Simulation summary

Crystal & Space group & System & Method & Result & expt. \\
\hline
ordered Nb3In0.5Ga0.5 & No. 200 & - & DFT-PBEsol & cell volume per atom 17 A^3/atom & - \\
MgC2 & No. 136 & ε_biax = +1.5% in the (110) plane & mTASK & average electron effective mass 0.42 m0 & - \\
BaGe5 & No. 191 & - & DFT-PBEsol & cell volume per atom 22 A^3/atom & BaGe5 (Imma): volume = 23.24 Å³/atom (293 K, diffraction) \\
RbLiTiF6 & No. 149 & - & vdW-DF-C09 & elastic constant C33 39.79 GPa; elastic constant C44 16.08 GPa; Poisson's ratio νH in the Hill approximation 0.319; longitudinal wave velocity of the polycrystalline aggregate 4.068 km s⁻¹; isotropic aggregate VS 2.099 km s⁻¹; elastic-constant Debye temperature TD 279.0 K & - \\